Simulation summary

[r2SCAN+U+rVV10] CrHP2O7·7H2O [P-1, #2]: oxygen 2p occupation number per atom = 5.0, occupied O 2p band center relative to the valence band maximum = -3.86 eV
[r2SCAN+rVV10] Br5 Fr4 K1 [I4/m, #87]: principal component of the electric field gradient at the francium site = 6.32 ×10²¹ V/m², (Vxx − Vyy)/Vzz at the Fr site = 0.57, principal component of the electric field gradient at the potassium site = 1.23 ×10²¹ V/m², (Vxx − Vyy)/Vzz at the K site = 0.00, absolute value of eQV_zz/h at the potassium nucleus = 1.80 MHz, frequency of the uppermost K NQR line = 0.898 MHz
[r2SCAN] Rh1 Ta2 Ti1 [P4mm, #99]: minimum Ta–Rh interatomic distance = 2.75 angstrom, minimum Ti–Rh interatomic distance = 2.75 angstrom, minimum Ti–Ta interatomic distance = 2.78 angstrom
[r2SCAN] SrMgAu2Al [I-4m2]: absolute value of eQV_zz/h at the magnesium nucleus = 2.27 MHz, frequency of the uppermost Mg NQR line = 0.682 MHz, principal component of the electric field gradient at the aluminum site = -0.56 ×10²¹ V/m², (Vxx − Vyy)/Vzz at the Al site = 0.00, absolute value of eQV_zz/h at the aluminum nucleus = 2.00 MHz, frequency of the uppermost Al NQR line = 0.601 MHz
[r2SCAN] Fe5 Ir1 [P4/mmm, #123]: absolute value of the spin moment μS at the Ir site (SOC included) = 0.79 μ_B, total ms (with SOC) = 14.84 μB per formula unit
[r2SCAN] BiPd3O6 [Cmmm]: intensity reflection coefficient at 450 nm = 36 %, intensity reflection coefficient at 550 nm = 37 %, intensity reflection coefficient at 633 nm = 36 %, intensity reflection coefficient at 650 nm = 38 %
[r2SCAN+U] Mn6 Na1 O24 P7 [P21/m, #11]: average volume per atom = 12 Å³ per atom; vs experiment: volume = 11.73 Å³/atom (293 K, diffraction)
[r2SCAN] In4 Pd2 Tb5 [Pbam, #55]: terbium 5d occupation number per atom = 2.1, occupied Tb 5d band centre relative to EF = -2.17 eV, palladium 4d occupation number per atom = 9.2, occupied Pd 4d band centre relative to EF = -3.66 eV, indium 5s occupation number per atom = 1.1, occupied In 5s band centre relative to EF = -5.75 eV
[r2SCAN] Au2 La5 Pt5 [C2/m, #12]: average volume per atom = 25 Å³ per atom
[r2SCAN shifted to the HSE06 gap] Ge1 Hf3 O8 [I-42m, #121]: ordinary refractive index at 589 nm = 2.10, c-axis refractive index at 589 nm = 2.03
[r2SCAN] Hf3Al [Pm-3m]: volume-normalised absorption cross-section of a small spherical particle in water over 400–700 nm = 13 μm²/μm³, volume-normalised absorption cross-section of a small spherical particle in water over 700–1350 nm = 4.1 μm²/μm³
[HSE06] Lu2 Pb1 S4 [Pnma, #62]: calculated smallest direct gap = 3.13 eV, calculated Eg (with SOC) = 2.53 eV, calculated minimum direct band gap with spin-orbit coupling = 2.75 eV
[r2SCAN] Cl6 Cu1 K2 Rh1 [Fm-3m, #225]: average Bader charge of K = 0.89 e, average Bader charge of Cu = 0.86 e, average Bader charge of Rh = 0.96 e, average Bader charge of Cl = -0.60 e
[r2SCAN] Ti2AlN MAX phase: average Bader charge of Ti = 1.37 e, average Bader charge of Al = -0.85 e, average Bader charge of N = -1.88 e
[r2SCAN] Ag4 Ir1 Sc5 [P4/mmm, #123]: width of the photon-energy range with hyperbolic dispersion = 0.00 eV, average interband contribution to Im(ε) in the 800–2500 nm range = 14
[r2SCAN+rVV10] C2H2AgClN2S2 [P212121, #19]: Pugh ratio (K/G) = 2.74, longitudinal speed of sound = 3.30 km/s, sound velocity vT (shear mode) = 1.64 km/s, Debye sound velocity vD = 1.84 km/s, T_Debye = 222 K, lower limit of lattice thermal conductivity = 0.60 W/(m·K)
[r2SCAN] As2 Fe1 Ni1 Zr4 [Pm, #6]: mean Bader atomic volume of zirconium = 15.2 Å3, mean Bader atomic volume of iron = 18.7 Å3, mean Bader atomic volume of nickel = 18.5 Å3, mean Bader atomic volume of arsenic = 22.5 Å3
[r2SCAN] Ca1 La2 Mg2 [Cmcm, #63]: Js = 0.060 T, spin polarisation at the Fermi level = -6 %
[r2SCAN+U] K1 O5 P1 U1 [C2/c, #15]: enthalpy of formation = -3.0 eV/atom
[r2SCAN+rVV10] Ce3 K4 S8 Ti1 [R-3m, #166]: Js = 0.11 T
[r2SCAN] La3 Ni1 O6 S3 W1 [P63/m, #176]: volumetric mass density = 6.67 g/cm^3
[r2SCAN] Rh2 Si2 Yb1 [I4/mmm, #139]: perceptual lightness L* = 78, CIELAB red-green coordinate a* = -3, CIELAB b* = 10, CIELAB chroma C* = 10
[r2SCAN] Cu4 Er3 Sn4 [C2/m, #12] (remark: 4f levels left out): calculated Eg (with SOC) = 0.00 eV
[r2SCAN] TaPt5Cu2 [I4/mmm]: calculated electronic band gap = 0.0 eV